Pr2CuN3 in Immm by SevenNet-0 (machine-learned potential) -> modulus of rigidity (Hill average) 72.61 GPa, Young's modulus (Voigt–Reuss–Hill average) 187.6 GPa, Poisson's ratio (Voigt–Reuss–Hill average) 0.292, polycrystalline P-wave velocity 5.801 km/s, S-wave velocity of the polycrystalline material 3.145 km/s, ΘD (elastic) 427.4 K
triclinic C19Cr2Fe3O19Sb2 in No. 2, -3% uniaxial strain along [010], other dimensions held by DFT (r2SCAN) -> computed smallest direct gap 1.878 eV
tetragonal ErTi2Ga4 in No. 139, +1.5% biaxial strain in the (001) plane, other dimensions held by DFT-PBEsol (remark: doubtful: a control may not isolate what it is meant to, or may not be quite as described) -> strain energy 7.301 meV per atom, avg. in-plane stress (+ = tension) 3.787 GPa
NiCN2 in P63/mmc by mBEEF (remark: not the ground state; doubtful) -> volume per atom 9.4 Å3/atom [experiment: volume = 9.98 Å³/atom (293 K, diffraction)]
rhombohedral C4Br6 in No. 166, at 4.5 GPa by DFT (LDA) -> volume per atom 19.9 Å3/atom
trigonal RuRh4Ni5 in No. 156 by r2SCAN-L -> computed Eg 0.00 eV
monoclinic FeAu2Ag6 in No. 12 by MACE-MPA-0 (machine-learned potential) -> volume per atom 17.4 Å3/atom
SrVSb2 in R-3m by DFT-PBEsol -> volume per atom 26.4 Å3/atom
orthorhombic CoCuO4 in No. 65, on the lattice of IrCuO4 by DFT (LDA) -> computed Eg 0.00 eV
Fe5Co2Ni in Cmm2, -2% uniaxial strain along [100] by EAM (force field) -> strain energy 1.054 meV per atom, applied uniaxial stress (σ > 0 for tension) -1.443 GPa
Ir2CoPtSi2 in P3m1 by rev-vdW-DF2 (remark: doubtful: it includes the strain energy of another functional's geometry) -> heat of formation -0.37 eV atom⁻¹
Fe3CoMn2 in C2/m, -0.8% biaxial strain in the (001) plane by DFT-PBEsol (remark: doubtful) -> magnetic moment 0.17 Bohr magnetons per atom
monoclinic Al3GaSe6 in No. 8, -1.5% biaxial strain in the (001) plane by GLLB-SC (remark: doubtful) -> average electron effective mass 0.43 m0
C4H6I2N2Zn in Cmcm by GLLB-SC (remark: doubtful) -> directionally averaged hole effective mass (harmonic mean) 1.220 m0
tetragonal Ta2WAl in No. 123 by DFT-PBEsol -> near-Fermi-level density of states (DOS, window half-width ≈ 0.2 eV) 0.542 states/eV per atom, avg. Fermi velocity vF 3.816 10⁵ m/s, modulus of rigidity (Hill average) 91.45 GPa, Young's modulus (Voigt–Reuss–Hill average) 239.3 GPa, C11 291.2 GPa, C12 180.8 GPa
orthorhombic In2B2N3As in No. 44 by rev-vdW-DF2 -> heat of formation 0.11 eV atom⁻¹
chalcopyrite silver aluminium selenide in No. 122, -1% uniaxial strain along [001] by HSE03 -> computed Eg 2.13 eV [experiment: unstrained AgAlSe2 (I-42d): band gap = 2.55 eV]
monoclinic Pb4CdS2Te3 in No. 8, at 1 GPa by hybrid DFT (HSE06) -> computed smallest direct gap 1.135 eV
YPtP in P-6m2 by DFT (r2SCAN) -> a-axis length 4.100 Å, c-axis lattice parameter 3.919 Å, density 9.165 g/cm³, mean nearest-neighbor separation 2.603 Å
ZrIrNiSn in R3m, -2.4% uniaxial strain along [11-20] by DFT-PBEsol (remark: doubtful: the cells may differ in a second way, such as a distortion that only some of them made, so their differences needn't come from the stated change) -> shortest bond length from Zr to its first coordination sphere 2.632 Å
monoclinic Co3PdTe8 in No. 12 by PET-OMat-S (machine-learned potential) -> lowest q = 0 optical phonon frequency ν_opt (minus sign if imaginary) 53.94 cm-1
rhombohedral InAlO3 in No. 161, -0.5% biaxial strain in the (0001) plane by SCAN+rVV10 -> computed smallest direct gap 3.121 eV
AlTa2W8 in C2/m by DFT (r2SCAN) -> heat of formation -0.01 eV atom⁻¹
MgBePb2P4 in I-4 by PET-OMat-S (machine-learned potential) -> heat of formation -0.06 eV atom⁻¹
beta-CuCNS in No. 160, -3% biaxial strain in the (10-10) plane, other dimensions held by DFT-PBEsol -> strain energy 21.06 meV per atom, avg. in-plane stress (+ = tension) -6.658 GPa
cubic carbon diselenide in No. 205, at 1.5 GPa by r2SCAN+rVV10 -> a-axis length 6.776 Å, density 3.629 g/cm³, mean nearest-neighbor separation 1.690 Å, shortest bond length from C to its first coordination sphere 1.690 Å, d_max from C to its first coordination shell 1.690 Å, relative volume variation -11.69 %
tetragonal Mg3Pd4Al in No. 139 by hybrid DFT (HSE06) -> computed Eg 0.00 eV
orthorhombic C2H6Cl5TaS in No. 36 by HSE06+D3(BJ) (remark: doubtful) -> average electron effective mass 4.29 m0
BaRhO6Br in P312 by DFT (r2SCAN) -> bulk modulus B 102 GPa
tetragonal Ti4MoCu3 in No. 123, -0.8% uniaxial strain along [100] by DFT-PBEsol -> volume per atom 14.4 Å3/atom
cubic zinc peroxide by BLYP -> median energy of optical transitions 9.101 eV
rhombohedral cobalt in No. 166 by BEEF-vdW -> near-Fermi-level density of states (DOS, window half-width ≈ 0.2 eV) 1.008 states/eV per atom, avg. Fermi velocity vF 3.177 10⁵ m/s, spin polarization near the Fermi level -72.04 %, maximum local spin moment 1.673 μB [experiment: Co (phase not stated): ordered moment = 1.71 μB (for Co, net of 3d and 4s parts, neutron diffraction)]